HSbS2 (P-1) | HSE06+D3(BJ) | calculated widest gap near the Fermi level 1.934 eV | calculated gap between filled and empty levels 1.934 eV
3R-cuprous aluminate, Pd<sub>Cu</sub>, substituted fraction x = 1/16 | AM05 (remark: doubtful: the moment doesn't fit the electron count, so bands are partly filled on this k-mesh) | calculated widest gap near the Fermi level 1.373 eV | calculated gap between filled and empty levels 0.000 eV
orthorhombic Cs<sub>2</sub>AgAs (Cmcm), neutral V<sub>Cs</sub>, periodic cell with 32 atoms | HSE06 | calculated widest gap near the Fermi level 1.505 eV | calculated gap between filled and empty levels 0.000 eV | net spin moment of the cell 1 μB | largest spin moment on one atom 0.122 μB
rhombohedral Y<sub>2</sub>CS (R-3m), neutral C<sub>S</sub>, periodic cell with 28 atoms | HSE06 | calculated widest gap near the Fermi level 0.204 eV | calculated gap between filled and empty levels 0.000 eV
tetragonal germanium diselenide (I-42d), Ag<sub>Ge</sub>, substituted fraction x = 1/10 | HSE06 | calculated widest gap near the Fermi level 1.662 eV | calculated gap between filled and empty levels 0.000 eV [observed: undoped GeSe2 (amorphous): optical gap = 2.2 eV (optical absorption)]
rhombohedral GaAl<sub>6</sub>As<sub>6</sub>Sb (R3m) | HSE06 | calculated widest gap near the Fermi level 1.001 eV | calculated gap between filled and empty levels 1.001 eV
ZnInNO (Pca21) | DD-RSH-CAM | calculated widest gap near the Fermi level 1.632 eV | calculated gap between filled and empty levels 1.632 eV
rhombohedral CdZn<sub>3</sub>Sn<sub>2</sub>O<sub>8</sub> (R-3m), neutral Li<sub>i</sub>, periodic cell with 28 atoms | r2SCAN+D3(BJ) | calculated widest gap near the Fermi level 0.762 eV | calculated gap between filled and empty levels 0.000 eV
rhombohedral Na<sub>2</sub>MgC<sub>2</sub>O<sub>6</sub> (R-3), Ga<sub>C</sub>, substituted fraction x = 1/8 | HSE06 | calculated widest gap near the Fermi level 5.922 eV | calculated gap between filled and empty levels 0.000 eV | net spin moment of the cell 1 μB | largest spin moment on one atom 0.177 μB
CaOF (C2/m), N substituting for O, 25% N | HSE06 | calculated widest gap near the Fermi level 2.342 eV | calculated gap between filled and empty levels 2.342 eV | net spin moment of the cell 1 μB | largest spin moment on one atom 0.379 μB
rhombohedral Zn<sub>3</sub>Ga<sub>2</sub>Se<sub>6</sub> (R3) | TM | calculated widest gap near the Fermi level 1.501 eV | calculated gap between filled and empty levels 1.501 eV
orthorhombic Cd<sub>2</sub>SeTe (Pmm2), neutral V<sub>Cd</sub> (site 1 of 6), periodic cell with 24 atoms | PBEsol | calculated widest gap near the Fermi level 0.629 eV | calculated gap between filled and empty levels 0.000 eV
tetragonal NaLi<sub>2</sub>CrO<sub>4</sub> (I-42m) | M06-SX (remark: doubtful) | calculated widest gap near the Fermi level 2.821 eV
orthorhombic strontium hafnate (Cmcm), Na<sub>Sr</sub> (4-fold site), Na doping level: 25% | DD-PBE0 (remark: doubtful: the moment doesn't fit the electron count, so bands are partly filled on this k-mesh) | calculated widest gap near the Fermi level 5.172 eV | calculated gap between filled and empty levels 0.000 eV | net spin moment of the cell 0.500 μB | largest spin moment on one atom 0.131 μB [observed: undoped SrHfO3 (cubic perovskite, Pm-3m): band gap = 6.1 eV]
alpha-magnesium sesquicarbide, Cd<sub>Mg</sub>, substituted fraction x = 1/16 | r2SCAN | calculated widest gap near the Fermi level 1.879 eV | calculated gap between filled and empty levels 1.879 eV
CsIO3 (Pmn21), Ge substituting for I, 1 in 6 | LDA | calculated widest gap near the Fermi level 3.011 eV | calculated gap between filled and empty levels 0.332 eV [observed: undoped CsIO3 (R3m): band gap = 4.2 eV (powder)]
wolframite-type MgMoO4 (P2/c), As substituting for Mo, 1 in 4 | SCAN+rVV10 | calculated widest gap near the Fermi level 2.073 eV | calculated gap between filled and empty levels 0.519 eV [observed: MgMoO4 (C2/m): optical gap = 4.97 eV (the energy at which the edge's Urbach tails converge, from 100 to 500 K, by optical absorption, on a single crystal)]
tetragonal Ba<sub>5</sub>Hf<sub>4</sub>S<sub>13</sub> (I4/mmm), Rb<sub>Ba</sub> (site 2 of 3), substituted fraction x = 1/10 | r2SCAN (remark: doubtful: the moment doesn't fit the electron count, so bands are partly filled on this k-mesh) | calculated widest gap near the Fermi level 0.890 eV | calculated gap between filled and empty levels 0.000 eV
YAgSeTe (Cmm2), neutral Y vacancy (next to 4 Se and 2 Te), 32-atom cell | HSE06 | calculated widest gap near the Fermi level 0.977 eV | calculated gap between filled and empty levels 0.000 eV
triclinic ZnIn<sub>2</sub>S<sub>2</sub>Se<sub>2</sub> (P1), P<sub>Se</sub> (site 2 of 2), substituted fraction x = 1/10 | HSE06 | calculated widest gap near the Fermi level 1.611 eV | calculated gap between filled and empty levels 1.611 eV | net spin moment of the cell 1 μB | largest spin moment on one atom 0.500 μB
rhombohedral ScInSe<sub>2</sub> (R3m), Br<sub>Se</sub> (site 2 of 2), substituted fraction x = 1/14 | r2SCAN | calculated widest gap near the Fermi level 0.858 eV | calculated gap between filled and empty levels 0.000 eV
monoclinic WCl<sub>3</sub>Br (C2/m) | r2SCAN+D3(BJ) | calculated widest gap near the Fermi level 0.996 eV | calculated gap between filled and empty levels 0.372 eV
chalcopyrite copper gallium sulfide, Sc<sub>Cu</sub>, substituted fraction x = 1/10 | r2SCAN | calculated widest gap near the Fermi level 1.166 eV | calculated gap between filled and empty levels 0.000 eV [observed: undoped CuGaS2 (chalcopyrite, I-42d): band gap = 2.4 eV]
SrTe2 (Pnma), Se substituting for Te (8-fold site), 6.25% Se | mBJ | calculated widest gap near the Fermi level 0.695 eV | calculated gap between filled and empty levels 0.695 eV